Calculated properties

formula  symmetry  system  experiment  functional  remark  result
SnPbGe2  P-4m2  -0.5% biaxial strain in the (110) plane  -  optB86b-vdW  doubtful  density of states within about 0.2 eV of the Fermi level 0.130 states/eV per atom
monoclinic MnFe₃  C2/m, no. 12  +1.5% axial strain in the [001] direction  -  PET-OMat-S (machine-learned potential)  -  volume 11.0 Å³ per atom
cubic LaB₆ (lanthanum hexaboride)  Pm3̄m, no. 221  at 5 GPa  -  DFT (LDA)  -  density of states within about 0.2 eV of the Fermi level 0.125 states/eV per atom
orthorhombic PdAs  Cmc2₁, no. 36  -  -  DFT-PBEsol  -  density of states within about 0.4 eV of the Fermi level 0.418 states/eV per atom
monoclinic TaSbO₅  P2/m, no. 10  -  -  DFT-r2SCAN  doubtful  computed smallest direct gap 2.228 eV
orthorhombic Pb₂ZrSnO₆  Pmm2, no. 25  -  -  DFT-PBE  -  hole mass (harmonic mean over directions) 0.696 m_e
Cu2OSe  P-4m2  +1.6% biaxial strain in the (001) plane  -  DFT-PBE  -  strain normal to the (001) plane -1.305 %
clinopyroxene MgGeO3  C2/c  -  volume 10.88 Å³/atom (293 K, diffraction)  rigid-ion Morse (force field)  -  volume 11.6 Å³ per atom
Ni2Cu2In3Sn  Pmm2  -  -  PET-OMat-S (machine-learned potential)  -  volume 17.3 Å³ per atom
tetragonal BaMnSb₂  I4/mmm, no. 139  ε_biax = +1.2% in the (001) plane  -  MACE-MPA-0 (machine-learned potential)  not the ground state  energy relative to the unstrained cell 1.603 meV/atom; mean in-plane stress, positive in tension 0.688 GPa
tetragonal Hf₂ZrSnO₈  I4̄2m, no. 121  -  -  DFT-PBE  -  mean electron mass 0.84 electron masses
alpha-Ga2O3  R-3c  -  -  DFT (LDA)  doubtful: it includes the strain energy of another functional's geometry  energy relative to the C2/m structure 0.83 meV/atom
tetragonal V₆PtPd  P4/mmm, no. 123  ε_biax = +0.5% in the (001) plane  -  DFT-PBE  -  lattice constant a 4.179 Å; lattice constant c 6.387 Å; density 9.037 g/cm³; mean distance to the nearest neighbour 2.630 Å; shortest distance from Pd to its first shell of neighbours 2.630 Å; longest distance from Pd to its first shell of neighbours 3.194 Å
AgTlI2  I4/mcm  -0.5% biaxial strain in the (001) plane  unstrained AgTlI2 (I4/mcm): volume 33.30 Å³/atom (diffraction)  SevenNet-0 (machine-learned potential)  -  volume 35.4 Å³ per atom
tetragonal RbCdScN₂  P4̄m2, no. 115  -  -  DFT-PBE  without LO-TO splitting  top optical phonon 498 cm⁻¹
cubic barium metastannate  -  -  volume 13.87 Å³/atom (diffraction)  RPBE  -  volume 15.0 Å³ per atom
ZrCoBi  F-43m  -  -  DFT-PBEsol  -  static permittivity 29.2
tetragonal V₉Co₂As₄  P4/mbm, no. 127  -  -  DFT-PBE  -  lattice constant a 11.11 Å; lattice constant c 3.339 Å
monoclinic AgCuMn₂As₂  Pm, no. 6  +0.75% axial strain in the [100] direction  -  DFT-PBE  -  longest distance from As to its first shell of neighbours 2.853 Å; mean transverse strain -0.206 %
rutile SnO2  P42/mnm  +1.5% uniaxial strain along [001]  unstrained SnO2 (P42/mnm): band gap 3.6 eV (0 K)  GW (G0W0@PBE)  -  computed band gap 1.85 eV
hexagonal Ru₂Co₃Cu₅  P6̄m2, no. 187  -  -  DFT-PBE  -  lattice constant a 2.604 Å; lattice constant c 20.66 Å; density 9.534 g/cm³; mean distance to the nearest neighbour 2.546 Å
trigonal MoReSn₂S₈  P3m1, no. 156  (0001)-plane biaxial strain: -3%, cell clamped out of plane  -  DFT-PBE  -  density of states within about 0.4 eV of the Fermi level 0.296 states/eV per atom
tetragonal ordered InP₀.₂₅As₀.₂₅Sb₀.₅  I4̄, no. 82  -  -  WC  -  energy of formation -0.13 eV per atom
rhombohedral YCl (yttrium monochloride)  R3̄m, no. 166  -  -  PBE+D3(BJ)  -  density of states within about 0.2 eV of the Fermi level 1.606 states/eV per atom; mean Fermi velocity 0.871 10⁵ m/s